Simulation summary

With hybrid DFT (HSE06), we obtain for PSU (No. 129) a magnetization M of 0.69 μB/atom. Measurements on PSU (P4/nmm) find a saturation moment per atom of 0.3467 μB (5 K, spontaneous moment from easy-axis magnetisation). With DFT-PBEsol, we obtain for intermetallic Mn₂CoRhZn₄ (No. 123) (1/1 SL) a magnetization M of 1.03 μB/atom. With DFT-PBEsol, we obtain for intermetallic NbVFe (No. 123) (1/1 SL) a magnetization M of 0.16 μB/atom. With DFT-PBEsol, we obtain for A15 vanadium-gallium a magnetization M of 0.16 μB/atom. Calculations on intermetallic Fe₃Pt₄Ni (No. 139) with rVV10 yield a magnetization M of 1.39 μB/atom. With DFT-PBEsol, we obtain for intermetallic Ba₂Co₃Rh₃Pb₄ (No. 191) (1/1 SL) (remark: doubtful) a magnetization M of 0.10 μB/atom. With DFT-PBEsol, we obtain for ordered CoNiSn₀.₅Si₀.₅ (No. 26) (1/1 SL) a magnetization M of 0.01 μB/atom. Calculations on intermetallic TiNbCo₄ (No. 51) (2/2 SL) with DFT (r2SCAN) (remark: doubtful) yield a magnetization M of 0.89 μB/atom. With DFT (r2SCAN), we obtain for intermetallic Co₂Pt (No. 62) a magnetization M of 1.40 μB/atom. With DFT-PBEsol, we obtain for LaCo (P63/mmc) (remark: doubtful) a magnetization M of 0.26 μB/atom. With r²SCAN0, we obtain for FNdSe (No. 129) a magnetization M of 1.00 μB/atom. Calculations on intermetallic TiCo₂Pt (No. 123) with PBEsol+SOC yield a magnetization M of 0.35 μB/atom. With WC, we obtain for Heusler Co₂GaNb a magnetization M of 0.50 μB/atom. In experiments on it, the saturation moment per atom is 0.347 μB (L2_1). Calculations on intermetallic Co₃Al (No. 225) with DFT (r2SCAN) yield a magnetization M of 1.19 μB/atom. Calculations on Fe3CoAl4 (P4/mmm) with DFT-PBEsol yield a magnetization M of 0.22 μB/atom. With DFT-PBEsol, we obtain for CrHfN₂ (chromium hafnium nitride) (No. 141) a magnetization M of 0.64 μB/atom. Calculations on intermetallic PuGaSn (No. 191) (1/1 SL) with DFT (r2SCAN) yield a magnetization M of 1.90 μB/atom. With WC, we obtain for Co₂GaGe (cobalt gallium germanide) (No. 225) a magnetization M of 0.30 μB/atom. With LAK, we obtain for intermetallic MnNiAl₂ (No. 123) a magnetization M of 0.80 μB/atom. In experiments on Ni0.5Mn0.5Al (alloy, Pm-3m), the saturation moment per atom is 0.385 μB (4 K, vibrating sample magnetometry). Calculations on GeO₂V (No. 166) with DFT (LDA) (remark: doubtful: the result may owe much to the strain of another method's geometry) yield a magnetization M of 0.42 μB/atom. Calculations on MnSSe (No. 156) (3/3 SL) with mBEEF yield a magnetization M of 1.00 μB/atom. Calculations on intermetallic CoNiFeCu (No. 31) (2/2 SL) with DFT-PBEsol yield a magnetization M of 1.18 μB/atom. Calculations on intermetallic ZrNbFe (No. 59) (2/2 SL) with DFT-PBEsol yield a magnetization M of 0.18 μB/atom. With HSEsol, we obtain for Ti4Cu3Ni3 (Cmmm) (1 + 1 superlattice) a magnetization M of 0.10 μB/atom.